HfIr2 (I41/amd)
functional: r2SCAN
signed spin polarisation of the current (majority +, minority −): 0.00 %
lowest plasma frequency ω_p along any direction: 2.84 eV
largest principal value of the plasma frequency tensor: 5.48 eV
product of bulk resistivity and electron mean free path: 11.5 10⁻¹⁶ Ω m²
(ρλ)_min (best transport axis): 8.7 10⁻¹⁶ Ω m²
resistivity times electron mean free path along the axis where the product is largest: 32.3 10⁻¹⁶ Ω m²

AlCo3Sc2(11-23) surface (R-3m, #166)
functional: r2SCAN+rVV10
surface formation energy: 2.2 J/m²

INaNiO6 (P312, #149)
functional: r2SCAN+U+rVV10
enthalpy of formation: -0.8 eV atom⁻¹

quadruple perovskite Cu3Fe4LaO12(110) surface
functional: r2SCAN
r²SCAN ΔE_ads(O): 2.058 eV
OOH adsorption energy (r2SCAN): 3.11 eV
ΔE(O*) − ΔE(OOH*) computed with r2SCAN: -1.05 eV

BeCdP4Sn2 (I-4, #82)
functional: DD-RSH-CAM with spin-orbit coupling
calculated band gap: 1.6 eV

Ta2Te (P4/nmm)
functional: r2SCAN
shear modulus G: 21 GPa
elastic modulus (E): 57 GPa

O4SrTl2 (Pnma, #62)
functional: r2SCAN
enthalpy of formation: -1.5 eV atom⁻¹

trirutile-type MgO6Ta2(110) surface
functional: HSE06, as a correction to r2SCAN
HSE06 electron affinity: 4.20 eV
ionization energy (HSE06): 8.64 eV

AlCOSc (P6_3mc, #186)
functional: G₀W₀@r2SCAN
calculated smallest direct gap from G0W0 with spin-orbit coupling: 3.76 eV
smallest vertical gap minus band gap by single-shot GW including spin-orbit effects: 1.19 eV

AuCuSn (P6_3/mmc, #194)
functional: r2SCAN
enthalpy of formation: 0.2 eV atom⁻¹

AgGaHgS3 (Cm, #8)
functional: r2SCAN
enthalpy of formation: -0.5 eV atom⁻¹

AgBi2Ca (P4/nmm, #129)
functional: r2SCAN+rVV10
minimum site-exchange energy of two unlike atoms: 0.80 eV

Ba3Y4O9 (R32)
functional: r2SCAN+rVV10
shear modulus G: 51 GPa
elastic modulus (E): 133 GPa

C3In2N6 (R-3c, #167), Cu interstitial (Cu_{i})
functional: the study of a defect (r2SCAN, against HSE06's band edges)
ΔE_f of the defect at midgap under optimal growth conditions for its formation: 0.96 eV
ΔE_f of the interstitial (E_F at mid-gap, μ of the pure element): 0.96 eV

Cu2In2Se3S (C2), (110) surface
functional: r2SCAN
surface formation energy: 0.4 J/m²

Ni3Pt4Zn (I4/mmm, #139)
functional: r2SCAN
V/N: 13 Å^3/atom

monoclinic O3RbTa, vacancy on the O sublattice (V_{O})
functional: the study of a defect (r2SCAN, against HSE06's band edges)
E_f(V_O) at E_F = E_VBM + E_g/2 in the O-poor limit: -1.05 eV

Ag3NSeO3 (R3c)
functional: HSE06
calculated E_g^dir: 2.23 eV
calculated SOC-corrected band gap: 2.03 eV
mass per unit volume: 6.14 g/cm³
formation energy ΔE_cp relative to the most competing phases: 334 meV/atom

Ba6In5N (R-3c, #167)
functional: r2SCAN+rVV10
V/N: 36 Å^3/atom
expt.: volume 35.98 Å³/atom (293 K, diffraction)

Rh5Y(21-30) surface (P6/mmm, #191)
functional: r2SCAN
workfunction: 4.1 eV

Ag2FeSe4Sn(010) surface (Pmn2_1, #31)
functional: RPBE
RPBE adsorption energy of H: 0.806 eV
E_ads of CO (RPBE): -0.11 eV
difference in adsorption energy (H minus CO) calculated with the RPBE functional: 0.92 eV

F8NiY2 (C2/m, #12)
functional: r2SCAN+U
remark: the magnetic order is undecided
max. atomic moment: 1.74 Bohr magnetons
spontaneous magnetization: 0.00 T
ferromagnetic stabilization energy relative to the lowest competing magnetic order: 0.0 meV per magnetic atom

Cd6FeO8 (I4/mmm)
functional: r2SCAN
calculated band gap: 0.5 eV

IO6RbSn(0001) surface (P6_322, #182)
functional: r2SCAN
surface formation energy: 0.3 J/m²

BiF48Pb7Rb24 (P1, #1)
functional: r2SCAN
remark: the magnetic order is undecided
net spin moment: 0.0 μ_B/atom

As3GeTh4(100) surface (Pm-3m, #221)
functional: r2SCAN
r2SCAN E_ads(N2, molecular): -0.34 eV

C4Ta3Y(010) surface (Cmmm, #65)
functional: r2SCAN
surface formation energy: 1.5 J/m²

Sc2Rh5Si (Cmmm)
functional: r2SCAN
shear modulus G: 92 GPa
elastic modulus (E): 239 GPa

Ag8AlZn4 (C2/m, #12), no spin
functional: r2SCAN
mass per unit volume: 9.18 g/cm³
cohesion energy: 2.52 eV atom⁻¹
density of states at the Fermi level: 0.245 per eV per atom

Al31As24IrSb8 (R3m, #160)
functional: r2SCAN+rVV10
B_0: 72 GPa

CuRh2Ti(110) surface (Fm-3m, #225)
functional: r2SCAN+rVV10
surface formation energy: 2.4 J/m²

HgTe (F-43m, #216)
functional: r2SCAN
mass per unit volume: 7.69 g/cm³
formation energy ΔE_cp relative to the most competing phases: -197 meV/atom
cohesion energy: 1.56 eV atom⁻¹
density of states at the Fermi level: 0.01 per eV per atom
expt.: density 8.12 g/cm³ (zincblende, 300 K), cohesive energy 295 kJ/mol (heats of formation)